Calculated properties

Crystal & Space group & Case & Functional & Remark & Result & observed \\
\hline
Ta$_{2}$WMn & #123 & (110) face, 4.4-Å-thick slab & TASK & doubtful & work function 4.32 eV & - \\
Ti$_{2}$MoAu & #123 & (110) face, 9.1-Å-thick slab & hybrid DFT (HSE06) & - & DOS within ~0.2 eV of E$_{F}$ 0.506 states/eV per atom & - \\
EuCl$_{2}$ & #62 & neutral Cl vacancy defect (v$_{\mathrm{Cl}}$) (3-fold site), Eu-rich case, periodic cell with 24 atoms & MACE-MPA-0 (machine-learned potential) & - & formation energy E$_{f}$ 0.09 eV & - \\
TiPt$_{7}$ & #139 & (100) face, 7.8-Å-thick slab & DFT-PBEsol & - & work function 5.35 eV & - \\
AgInP$_{2}$Se$_{6}$ & #163 & nanosheet, 2-layer & HISS & - & effective mass of electrons 0.22 m_e & - \\
Al$_{2}$MoO$_{6}$ & #136 & (100) face, 6.7-Å-thick slab & HSE12s & - & computed smallest valence-to-conduction band gap at the same k-point 2.146 eV & - \\
AuZn & #198 & (001) face, 5.0-Å-thick slab & r2SCAN+SOC & doubtful & DOS within ~0.2 eV of E$_{F}$ 0.378 states/eV per atom & - \\
YbPt$_{3}$ & #221 & - & DFT-PBEsol & - & length of lattice vector a 4.039 Å & a = 4.032 Å (diffraction) \\
ordered ZnS$_{0.625}$Se$_{0.125}$Te$_{0.25}$ & #156 & neutral Se antisite on the S site (Se$_{\mathrm{S}}$) (site 2 of 5), 48 atoms per supercell, pure elements as reference & DFT (r2SCAN) & doubtful: it includes the strain energy of another functional's geometry & formation energy E$_{f}$ 0.25 eV & - \\
Sc$_{4}$Ru$_{2}$PdGa & #166 & (11$\bar{2}$0) face, 11.4-Å-thick slab & DFT (r2SCAN) & - & E$_{surf}$ 1.62 J/m2 & - \\
ordered Sc$_{0.5}$Ga$_{0.25}$Al$_{0.25}$N & #82 & neutral N self-interstitial (N$_{\mathrm{i}}$), 32 atoms per supercell, pure elements as reference & DFT-PBEsol & - & formation energy E$_{f}$ 2.40 eV & - \\
PbSnS$_{2}$ & #12 & (010) face, 8.2-Å-thick slab & DFT (LDA) & - & IP 4.89 eV & - \\
Ni$_{5}$Si$_{3}$ & #193 & Fe-on-Ni substitution (Fe$_{\mathrm{Ni}}$) (8-fold site), substitution level 1/20 & r2SCAN-L & - & DOS within ~0.4 eV of E$_{F}$ 0.392 states/eV per atom & - \\
TaNi2Al5 & I4/mmm & (100) surface, 5.9 Å film & SG4 & - & DOS within ~0.2 eV of E$_{F}$ 0.446 states/eV per atom & - \\
ordered Cd$_{0.25}$Zn$_{0.75}$Se$_{0.5}$Te$_{0.5}$ & #156 & In-on-Cd substitution (In$_{\mathrm{Cd}}$), substitution level 1/4 & hybrid DFT (HSE06) & doubtful: it includes the strain energy of another functional's geometry & substitutional energy 1.11 eV & - \\
Sc$_{2}$ZrAl$_{5}$ & #139 & (100) face, 8.2-Å-thick slab & hybrid DFT (HSE06) & - & computed band gap 0.00 eV & - \\
hcp Hf & #194 & - & DFT (r2SCAN) & - & DOS within ~0.2 eV of E$_{F}$ 0.669 states/eV per atom & - \\
Mn$_{2}$PdAu$_{3}$ & #65 & - & DFT-PBEsol & - & DOS within ~0.4 eV of E$_{F}$ 0.518 states/eV per atom; maximum local spin moment 3.979 Bohr magnetons & - \\
Ca$_{2}$PbI$_{6}$ & #162 & neutral Ca vacancy defect (v$_{\mathrm{Ca}}$), 27-atom supercell & r2SCAN+D3(BJ) & doubtful & net spin magnetic moment per cell 0.250 Bohr magnetons; maximum local spin moment 0.040 Bohr magnetons & - \\
Ca2PdPt5Al4 & Cmmm & - & PBEsol+DMFT & - & computed band gap 0.00 eV & - \\
La2YPt2 & P4/mbm & neutral Y vacancy, 30-atom cell, from the pure elements & r2SCAN+SOC & doubtful: it includes the strain energy of another functional's geometry & formation energy E$_{f}$ 1.22 eV & - \\
BaAlP$_{2}$O$_{8}$ & #164 & - & LAK & - & DOS within ~0.4 eV of E$_{F}$ 0.499 states/eV per atom & - \\
Sc$_{2}$HfSiO$_{7}$ & #8 & neutral Hf vacancy defect (v$_{\mathrm{Hf}}$), 44-atom supercell & DD-RSH-CAM & doubtful & computed width of the largest electronic gap close to E$_{F}$ 4.997 eV & - \\
Ni & #225 & - & OFR2 & - & DOS within ~0.4 eV of E$_{F}$ 1.363 states/eV per atom; spin polarization near E$_{F}$ -71.14 %; maximum local spin moment 0.673 Bohr magnetons & ordered moment 0.62 μB (for Ni, neutron scattering) \\